Formula, Symmetry, Case, measured, Functional, Result
hafnium telluride HfTe2, "P-3m1, No. 164", "+3.6% biaxial strain in the (0001) plane, other dimensions held", -, LDA, electronic density of states near the Fermi level (within about 0.2 eV) 0.251 states/eV per atom; average v_F 4.055 10⁵ m/s
hafnium niobium nitride HfNbN2, "P-6m2, No. 187", -, -, rSCAN, electronic density of states near the Fermi level (within about 0.2 eV) 0.341 states/eV per atom; average v_F 4.589 10⁵ m/s
molybdenum phosphide MoP, "P-6m2, No. 187", -, -, GGA-PBEsol, electronic density of states near the Fermi level (within about 0.2 eV) 0.385 states/eV per atom; average v_F 6.291 10⁵ m/s
copper tin oxide CuSnO2, "P4mm, No. 99", +1% biaxial strain in the (001) plane, -, LDA, electronic density of states near the Fermi level (within about 0.2 eV) 0.426 states/eV per atom; average v_F 3.233 10⁵ m/s; elastic strain energy 1.973 meV/atom; mean in-plane stress σ_∥ (positive = tensile) 1.771 GPa
RuSi2, Fm-3m, on the lattice of NiSi2, -, GGA-PBEsol, electronic density of states near the Fermi level (within about 0.2 eV) 0.610 states/eV per atom; average v_F 6.452 10⁵ m/s
tungsten vanadium nitride WVN2, "P63/mmc, No. 194", +3.6% uniaxial strain along [11-20], -, LAK, electronic density of states near the Fermi level (within about 0.2 eV) 0.273 states/eV per atom
titanium tin telluride TiSnTe4, "P2/m, No. 10", on the lattice of TiPtTe4, -, SCAN, electronic density of states near the Fermi level (within about 0.2 eV) 0.496 states/eV per atom
TiZrC2, P4/mmm, -, -, GGA-PBE, electronic density of states near the Fermi level (within about 0.2 eV) 0.157 states/eV per atom; average v_F 4.975 10⁵ m/s; Hill-averaged shear modulus G_H 165.3 GPa; VRH Young's modulus 399.4 GPa; elastic constant C11 442.6 GPa; elastic constant C12 133.8 GPa
ZrVWC2, R3m, "+2.4% biaxial strain in the (0001) plane, other dimensions held", -, vdW-DF-cx, electronic density of states near the Fermi level (within about 0.2 eV) 0.324 states/eV per atom
Ag-Cu-In-Sn compound Ag3CuIn2Sn2, "Pm, No. 6", "+2.4% biaxial strain in the (100) plane, other dimensions held", -, GGA-PBE, electronic density of states near the Fermi level (within about 0.2 eV) 0.409 states/eV per atom; mean in-plane stress σ_∥ (positive = tensile) 2.580 GPa
Zn-In-Al compound ZnInAl, "P4mm, No. 99", -, -, GGA-PBE, electronic density of states near the Fermi level (within about 0.2 eV) 0.372 states/eV per atom; average v_F 9.511 10⁵ m/s
MnP-type PtSi, -, +3% uniaxial strain along [100], -, GGA-PBE, electronic density of states near the Fermi level (within about 0.2 eV) 0.268 states/eV per atom; elastic strain energy 7.141 meV/atom; longitudinal stress in uniaxial tension (+) or compression (−) 4.750 GPa
Ru-Ni compound RuNi3, "Pmmn, No. 59", +2.25% shear strain between [001] and [100], -, GGA-PBEsol, electronic density of states near the Fermi level (within about 0.2 eV) 1.811 states/eV per atom; elastic strain energy 1.257 meV/atom; shear component of the stress tensor 1.591 GPa
CaCu5-type YCo5, -, -2.25% uniaxial strain along [0001], "unstrained YCo5 (P6/mmm): ordered moment 1.48 μB (for Co, 290 K, neutron powder diffraction)", GGA-PBEsol, electronic density of states near the Fermi level (within about 0.2 eV) 1.615 states/eV per atom; spin polarization near E_F -73.99 %; highest spin moment of any atom 1.469 μB; longitudinal stress in uniaxial tension (+) or compression (−) -4.931 GPa
Zr-Pb compound ZrPb, "Pm-3m, No. 221", on the lattice of LiPb, -, GGA-PBEsol, electronic density of states near the Fermi level (within about 0.2 eV) 1.343 states/eV per atom
orthorhombic RuB2, -, +2.4% biaxial strain in the (001) plane, -, GGA-PBEsol, electronic density of states near the Fermi level (within about 0.2 eV) 0.216 states/eV per atom; elastic strain energy 19.23 meV/atom; mean in-plane stress σ_∥ (positive = tensile) 13.91 GPa